Simulation summary

PET-OMAD-S (machine-learned potential) run on Ge7SiSn2 (space group Imm2) finished: Hill-averaged shear modulus GH = 32.30 GPa, E_VRH = 81.91 GPa, VRH Poisson's ratio = 0.268, empirical Vickers hardness estimate = 4.878 GPa, longitudinal sound velocity vl (polycrystalline) = 4.421 km/s, transverse elastic wave velocity in the polycrystal = 2.490 km/s
r2SCAN run on IrCuZnAl (space group I-4m2), on the lattice of IrCuZnGa (remark: without LO-TO splitting) finished: highest phonon wavenumber at q = 0 (without LO–TO splitting) = 302 cm⁻¹
r²SCAN+rVV10 run on In2KPbRbSn (space group Imm2) finished: alloy formation enthalpy from the P4mm parent compounds Rb2In2PbSn and K2In2PbSn = 1.778 meV/atom
mBEEF run on tetragonal LaVO4 (space group I41/amd), at 1.5 GPa finished: volume per atom = 15 Å³/atom [observed: LaVO4 (P21/c) at ambient pressure: volume 13.90 Å³/atom (293 K, diffraction)]
WC run on niggliite (PtSn) finished: calculated band gap = 0.0 eV [observed: band gap 0 eV (B8_1, a metal, no gap)]
PBEsol run on O2SSeSnSr2 (space group Cm), +0.5% biaxial strain in the (100) plane finished: static k value = 19
PET-OMat-S+D3(BJ) (machine-learned potential) run on MgZnSiO4 (space group Imma) finished: volume per atom = 10 Å³/atom
PBEsol run on BiHMgRa (space group P3m1) finished: Debye temperature from elastic constants = 195.2 K
PBEsol run on Ge5Pb3 (space group Pmm2) finished: N(E) within ~0.2 eV of EF = 0.170 states/eV per atom, Hill-averaged shear modulus GH = 19.08 GPa, E_VRH = 50.33 GPa, VRH Poisson's ratio = 0.319, longitudinal sound velocity vl (polycrystalline) = 3.199 km/s, transverse elastic wave velocity in the polycrystal = 1.649 km/s
LDA run on SnGe2 (space group Pnnm) finished: N(E) within ~0.2 eV of EF = 0.461 states/eV per atom
r2SCAN run on AlB2-type tantalum diboride (space group P6/mmm), -1.2% biaxial strain in the (10-10) plane finished: volume per atom = 9 Å³/atom [observed: unstrained TaB2 (P6/mmm): volume 8.98 Å³/atom (diffraction)]
rVV10 run on InGeCrF6 (space group P3), +0.75% uniaxial strain along [11-20] (remark: without LO-TO splitting) finished: highest phonon wavenumber at q = 0 (without LO–TO splitting) = 533 cm⁻¹
r²SCAN+rVV10+SOC run on Pb6STe5 (space group P-3m1) finished: volume per atom = 33 Å³/atom
PBEsol run on AuVO3 (space group Cm) finished: bulk modulus B0 = 81 GPa
SevenNet-0 (machine-learned potential) run on AgAuCuIn (space group P4_2/mmc) finished: formation energy per atom = -0.1 eV/atom
HSEsol run on In4NAs3 (space group P3m1) finished: calculated band gap = 0.0 eV